Computed values

Crystal  Symmetry  System  Theory  Theoretical lowest direct band-gap energy E_dir [eV]  experiment
potassium niobate  Pm3̄m  +2.25% biaxial strain in the (001) plane  r²SCAN  2.542  -
baddeleyite-type TaNO  -  +0.75% uniaxial strain along [100]  HSE06@PBE  3.563  unstrained TaNO (P21/c): smallest direct gap 2.67 eV (powder, optical)